Calculated properties

Nb₄Ir₄Ga₂BiSb in I4̄ / DFT-PBEsol / volume: 19 Å³/atom
LuPd₃Au intermetallic in P1, P1 order with 39% unlike pairs / DFT-PBEsol / volume: 17 Å³/atom
V₄AlGa intermetallic in Cmmm / DFT (r2SCAN) / volume: 14 Å³/atom
Nb3W3Ga2 in R32 / CHGNet 0.3.0 (machine-learned potential) / volume: 17 Å³/atom
lutetium scandium silicide (LuScSi) in I4/mmm / r2SCAN-L / volume: 22 Å³/atom
silver zinc gallium oxide (AgZn₂GaO₄) in I4̄2m, at 8 GPa / hybrid DFT (HSE06) / volume: 12 Å³/atom
TiNiGeSi in Pmn2₁ / MACE-MPA-0 (machine-learned potential) / volume: 14 Å³/atom
elpasolite Cs₂NaYbCl₆ / DFT (r2SCAN) / volume: 30 Å³/atom
titanium copper silver sulfide (Ti₃Cu₂AgS₈) in R3̄m / DFT-PBEsol / volume: 18 Å³/atom
Ni₂Cu₄Al intermetallic in R3m / PET-OMat-S (machine-learned potential) / volume: 12 Å³/atom
Ta₃Mo₅ intermetallic in Imm2 / hybrid DFT (HSE06) / volume: 16 Å³/atom
Nb6V in R-3, +1.5% biaxial strain in the (0001) plane / DFT (r2SCAN) / volume: 17 Å³/atom
AgIn2AsSe2 in I-4m2 / MS2 / volume: 28 Å³/atom
WNi₅Al₄ intermetallic in P4/mmm, -1.5% biaxial strain in the (001) plane / PET-MAD-S 1.6 (machine-learned potential) / volume: 12 Å³/atom
nickel lead hydride (NiPbH₆) in R3̄m, -1.2% biaxial strain in the (10-10) plane / hybrid DFT (HSE06) / volume: 9 Å³/atom
V₆WFe intermetallic in Amm2, +0.5% biaxial strain in the (001) plane / DFT (r2SCAN) / volume: 13 Å³/atom
Ni₅Ag₃ intermetallic in Cmmm / HSE12s (remark: doubtful: it relaxed to a cell whose proportions differ from the given one's by over 8%) / volume: 15 Å³/atom
barium tetragermanate in P321, -0.8% biaxial strain in the (11-20) plane / r2SCAN+rVV10 / volume: 13 Å³/atom [experimental value: unstrained BaGe4O9 (P3): volume = 13.17 Å³/atom (diffraction)]
In4NP2As in Pm, -3% biaxial strain in the (100) plane / GFN1-xTB (tight binding) / volume: 23 Å³/atom
manganese aluminum titanium oxide (MnAl₂TiO₆) in R3, -1% biaxial strain in the (0001) plane / DFT (r2SCAN) (remark: not the ground state) / volume: 9 Å³/atom
barium palladium oxide (Ba₂Pd₃O₅) in Cmmm / vdW-DF3-opt2 / volume: 16 Å³/atom
Pd₅Au₂Cu intermetallic in I4/mmm / DFT-PBEsol / volume: 15 Å³/atom
barium iridium oxide (Ba₂IrO₆) in Fm3̄m, +1.5% biaxial strain in the (110) plane / r2SCAN+SOC / volume: 15 Å³/atom
silver bromide (AgBr₃) in R3̄m / PET-OMat-S (machine-learned potential) / volume: 33 Å³/atom